First-principles data

With GGA-PBEsol, we obtain for barium lanthanum yttrium selenide (Ba<sub>8</sub>LaYSe<sub>10</sub>) (P4) a mean density of states in a window of roughly ±0.4 eV centred on E<sub>F</sub> of 0.286 states/eV per atom. With GGA-PBEsol, we obtain for ruthenium monosilicide (Pmmn) a heat of formation of -0.5 eV per atom. In experiments on RuSi (phase not stated), the formation enthalpy is -84.5 kJ/mol (298 K). Calculations on Mo3 Nb1 Se7 Te1 (P3m1) with r²SCAN+D3(BJ) yield a heat of formation of -0.7 eV per atom. Calculations on the Zr-Cr-Al compound ZrCrAl<sub>6</sub> (P4/mmm) with GGA-PBEsol yield a heat of formation of -0.3 eV per atom. With MS2, we obtain for Cl1 F1 H8 N2 (F-43m) a direction-averaged hole mass m<sub>h</sub> (harmonic mean) of 2.066 mₑ. Calculations on KAlSe2 (I4/mcm) (+1.2% biaxial strain in the (001) plane) with PBEsol+D3(BJ) yield a cell volume per atom of 24 A^3/atom. With GGA-PBEsol, we obtain for the Fe-Ga-Al compound FeGa<sub>4</sub>Al (I4/mcm) (+3% uniaxial strain along [110]) a total magnetic moment per atom of 0.1 μ_B/atom. With r²SCAN, we obtain for the Co-Pt-Cu compound CoPt<sub>2</sub>Cu<sub>3</sub> (Pmmm) an aggregate compressional wave velocity V<sub>P</sub> of 4.575 km s⁻¹, an isotropic aggregate V<sub>S</sub> of 2.244 km s⁻¹ and a Debye temperature from elastic constants of 320.4 K. With PET-OMat-S (machine-learned potential), we obtain for lutetium iron silicide (LuFeSi) (I4/mmm) a cell volume per atom of 17 A^3/atom. Calculations on F1 K2 N2 (C2/m) with PET-MAD-S 1.6 (machine-learned potential) yield a compression modulus of 26 GPa. Calculations on Cr1 F2 Sn2 Te2 (P-4m2) with PBEsol+DMFT (remark: not the ground state) yield a max. long-lived d moment (PM state) of 4.240 μ_B and a largest unscreened (instantaneous) d-shell local moment of 4.346 μ_B. With GGA-PBEsol, we obtain for C2 N5 Ti6 Zr1 (Cm) (-3% uniaxial strain along [010], other dimensions held) a mean density of states in a window of roughly ±0.4 eV centred on E<sub>F</sub> of 0.326 states/eV per atom, a strain-induced change in total energy of 19.38 meV per atom and a uniaxial stress (tension positive) of -22.18 GPa. With GGA-PBEsol, we obtain for BaLuCuFeO5 (P4mm) (-0.75% uniaxial strain along [110]) (remark: not the ground state) a cell volume per atom of 12 A^3/atom. Experimentally, unstrained BaLuCuFeO5 (P4mm) has a volume of 12.58 Å³/atom (diffraction). With r²SCAN, we obtain for Ir4 S3 Sb4 Te1 (R3) (on the lattice of Ir4Bi4TeS3) a computed minimum direct band gap of 1.442 eV. With r²SCAN, we obtain for CuGa4MnSe8 (R3m) (+4.5% biaxial strain in the (0001) plane) a total magnetic moment per atom of 0.3 μ_B/atom. Calculations on I1 La1 Nb2 Ni1 O7 (P4/mmm) with MACE-MPA-0 (machine-learned potential) yield a G<sub>Hill</sub> of 59.31 GPa, a VRH-averaged elastic modulus E of 155.9 GPa, a C<sub>11</sub> of 234.2 GPa, a C<sub>12</sub> of 52.98 GPa, a C<sub>13</sub> of 97.20 GPa and a C<sub>33</sub> of 336.5 GPa.